Calculated properties

MACE-MPA-0 (machine-learned potential) predicts that Tl3TaS4 (I-43m) has a volume of 29.2 Å³/atom. Measurements on it find a volume of 28.20 Å³/atom (diffraction).
SCAN predicts that tin(II) sulfide (SnS) (P42/mmc) has a formation energy of -0.12 eV/atom. When SnS (Pnma) is measured, the formation enthalpy is -24 kcal/mol (298 K).
GGA-PBEsol gives A15 Ta3Au (Pm-3n) a lowest optical phonon at the zone centre (negative if imaginary) of 77.72 cm⁻¹.
GGA-PBEsol gives ZnO (F-43m) an elastic constant C44 of 62.92 GPa, a Poisson's ratio (Hill average) of 0.379, a longitudinal speed of sound in a polycrystal of 5.886 km/s, a transverse speed of sound in a polycrystal of 2.602 km/s and an elastic Debye temperature of 384.2 K. When ZnO (P63mc) is measured, the longitudinal speed of sound is 6.4 km/s (300 K), the transverse speed of sound is 2.72 km/s and the Debye temperature is 416 K. When ZnO (hexagonal, P63mc) is measured, the Poisson's ratio is 0.358 (293 K, polycrystal average from single-crystal data).
r²SCAN predicts that vacancy-ordered double perovskite cesium hexachlorotitanate has a lattice constant a of 10.31 Å, a density of 3.187 g/cm³, a mean distance to the nearest neighbour of 2.644 Å, a shortest distance from Cl to its first shell of neighbours of 2.356 Å and a longest distance from Cl to its first shell of neighbours of 2.356 Å. As measured, it has a = 10.23 Å and a density of 3.28 g/cm³ (298 K).
r²SCAN gives zincblende aluminium phosphide a calculated smallest direct gap of 3.759 eV. In the lab, it shows a smallest direct gap of 3.62 eV (zincblende, 298 K).
WC predicts that rutile iridium dioxide has a density of states within about 0.2 eV of the Fermi level of 0.477 states/eV per atom.
r²SCAN predicts that cubic boron arsenide (+1.5% biaxial strain in the (001) plane) has a mean electron effective mass of 0.29 m_e.
GGA-PBEsol predicts that HfZrC (R3m) (on the lattice of HfTiC) has a density of states within about 0.2 eV of the Fermi level of 0.361 states/eV per atom, a mean Fermi velocity of 4.832 10⁵ m/s, a Drude plasma energy (mean over directions) of 4.180 eV, a Drude plasma energy (in the basal plane) of 4.377 eV, a Drude plasma energy (along c) of 3.757 eV and a resistivity times mean free path, ρλ (mean over directions) of 14.76 10⁻¹⁶ Ω m².
GGA-PBE gives BaAlSiH (P3m1) a volume of 21.2 Å³/atom.
GGA-PBEsol gives TiTaNbC3 (I4mm) a lattice constant a of 3.115 Å, a lattice constant c of 13.19 Å, a density of 9.283 g/cm³ and a mean distance to the nearest neighbour of 2.163 Å.
PBEsol0 predicts that rocksalt strontium selenide (Fm-3m) has a calculated smallest direct gap of 4.459 eV. Measurements on SrSe (Fm-3m) find a smallest direct gap of 4.47 eV (NaCl type, single crystal, 2 K, direct gap at X point).